DFT results

Task: estimate the vdW-DF result for a slab model of the (0001) surface of Ni₂In₃ (around 10 Å in thickness).
Answer: N(E) within ~0.2 eV of EF 0.463 states/eV per atom

Task: estimate the PBEsol result for the (10-10) surface of NbCu (P63/mmc) (13.8 Å film).
Answer: work function φ 4.80 eV

Task: estimate the r2SCAN result for the neutral Fe vacancy (next to 3 Co, 10 Fe and 1 Pt) in PtCoFe₆ (R3̄m, No. 166) (32-atom host supercell).
Answer: N(E) within ~0.4 eV of EF 0.464 states/eV per atom, spin polarization near EF -46.49 %, net μ_spin per cell 73.27 μB and highest spin magnetic moment among all atomic sites 2.999 μB

Q: What does PBEsol give for the (0001) surface of corundum-type diindium trioxide (7.3 Å thin film)?
A: The E_vac − E_VBM is 6.74 eV.
Experiment gives In2O3 (Ia-3) an ionisation energy of 8.15 eV.

Task: estimate the PBE result for HfSiC₂ (P3m1, No. 156).
Answer: electron effective mass m* 0.78 m₀

Task: estimate the PBE result for ordered Hf₀.₂₅Zr₀.₇₅O₂ (P1, No. 1).
Answer: mean nearest-neighbour (NN) distance of zirconium for a coordination number of 7 2.174 Å

Q: What does PBE give for Hf₂Nb₃WN₆ (P3m1, No. 156)?
A: The unit-cell parameter a is 3.011 Å and the cell length c is 16.77 Å.

Task: estimate the HSE06@PBE result for vacancy-ordered double perovskite rubidium hexachlorotellurate(IV) (Fm3̄m, No. 225).
Answer: calculated smallest valence-to-conduction band gap at the same k-point 3.588 eV

Task: estimate the PBEsol+D3 result for Sr2CuO4 (I4/mmm).
Answer: N(E) within ~0.2 eV of EF 0.645 states/eV per atom

Q: What does PBEsol give for the (101̄0) surface of ScOs₂ (P6₃/mmc, No. 194) (13.4 Å thin film)?
A: The N(E) within ~0.2 eV of EF is 1.112 states/eV per atom.

Task: estimate the PBE result for Al substituting for Sn (site 1 of 3) in SnSi3 (Cm) (11.1% Al).
Answer: unit-cell parameter a 11.31 Å, unit-cell parameter b 3.990 Å, cell length c 13.32 Å, mean distance between the dopant and its 4 nearest neighbours 2.498 Å and atomic volume change ΔΩ/Ω0 -1.326 %

Q: What does optB88-vdW give for the neutral Ba vacancy in BST 50/50 (I4mm, No. 107) (40-atom host supercell) (remark: doubtful: the moment doesn't fit the electron count, so bands are partly filled on this k-mesh)?
A: The calculated max. energy gap near EF is 1.934 eV and the calculated energy separation between the highest filled and lowest empty states is 0.000 eV.
In experiments on BaSrTi2O6 (alloy, Pm-3m), the band gap is 3.46 eV (film, optical absorption edge).